HSE06 run on Na2AsPS4 (space group P1) finished: calculated energy band gap = 2.37 eV
HSE06 run on LuWO4 (space group P2/c), +0.8% biaxial strain in the (010) plane finished: calculated energy band gap = 0.00 eV
r2SCAN run on BiMgK (space group P4/nmm), at p = 4 GPa finished: calculated energy band gap = 1.42 eV [observed: BiMgK (P4/nmm) at ambient pressure: band gap 0.02 eV (single crystal, 5.2 K, scanning tunnelling spectroscopy)]
HSE06 run on rhombohedral AlBiO3 finished: calculated energy band gap = 4.15 eV
HSE06 run on AlNaAsH (space group P63mc) finished: calculated energy band gap = 2.81 eV
HSE06 run on LiNaK2SSe (space group Pmm2), +1% biaxial strain parallel to (100), zero out-of-plane strain finished: calculated energy band gap = 3.42 eV
HSE06 run on C40 VSi2 (space group P6222), +2% biaxial strain in the (11-20) plane finished: calculated energy band gap = 0.00 eV [observed: unstrained VSi2 (P6222): band gap 0 eV (a metal, no gap)]
M06 run on ZnMg2O3 (space group P-6m2), (0001) biaxial strain, ε = -1% finished: calculated energy band gap = 4.53 eV
r2SCAN run on calcium trisulfide (CaS3) (space group Aea2) finished: calculated energy band gap = 1.16 eV
HSE06 run on Cd4TeSe3 (space group P-43m) finished: calculated energy band gap = 1.40 eV
HSE06 run on Mg2RaSeS2 (space group Immm) finished: calculated energy band gap = 2.93 eV
PBEsol run on Mo2SrSiGeC (space group P4mm) finished: calculated energy band gap = 0.00 eV
HSE12 run on Ga3InAu4Hf4 (space group P-43m) finished: calculated energy band gap = 0.86 eV
PBEsol+SOC run on PtTiS3Te (space group P3m1) finished: calculated energy band gap = 0.00 eV
LDA run on Bi2AsSe2 (space group C2/m) finished: calculated energy band gap = 0.00 eV
HISS run on Ca2SrBaP2O (space group I4mm), uniaxial strain ∥ [001]: +1% finished: calculated energy band gap = 1.79 eV
DD-r2SCANH run on SrO2 (space group Immm), at 5 GPa finished: calculated energy band gap = 6.06 eV
LDA run on lithium hexafluorotantalate (LiTaF6) (space group Fm-3m) finished: calculated energy band gap = 6.27 eV
mBEEF run on Ru4Sr2Si2AsP (space group Amm2), uniaxial strain ∥ [010]: -3%, transverse dimensions constant finished: calculated energy band gap = 0.00 eV
OFR2 run on Cs3Fr3H2F4 (space group C2/m) finished: calculated energy band gap = 2.91 eV
r2SCAN0 run on Ga4SnSb2Te (space group I-42m) finished: calculated energy band gap = 1.44 eV
HSE06 run on NiTi2Si2 (space group P4/mbm) finished: calculated energy band gap = 0.00 eV
MS0 run on Cd2Mg3S3Se2 (space group R3m) finished: calculated energy band gap = 2.09 eV
HSE06 run on CuBa (space group P63/mmc) finished: calculated energy band gap = 0.00 eV
r2SCAN run on PdCa3Ba (space group I4mm) finished: calculated energy band gap = 0.00 eV
HISS run on AgSbF6 (space group R-3) finished: calculated energy band gap = 5.14 eV
HSE06 run on Al2Ca3As4 (space group C2/c), +2.4% biaxial strain parallel to (010), zero out-of-plane strain finished: calculated energy band gap = 1.81 eV
HSE06 run on In2ScN3 (space group P-3m1), (0001) biaxial strain, ε = -0.5% finished: calculated energy band gap = 2.25 eV
DD-r2SCANH run on hafnium zirconate (HfZrO4) (space group Pmn21) finished: calculated energy band gap = 5.17 eV
HSEsol run on GaIn4As5 (space group I-4), same cell size and shape as In4GaP5 finished: calculated energy band gap = 1.06 eV [observed: In0.8Ga0.2As (alloy, zinc blende, F-43m): band gap 0.51 eV (film, 300 K, photoluminescence)]
HSE06 run on Li2RbAs (space group Fm-3m) finished: calculated energy band gap = 2.11 eV
TPSSh run on La2SeO5 (space group Aem2), at 8 GPa finished: calculated energy band gap = 3.94 eV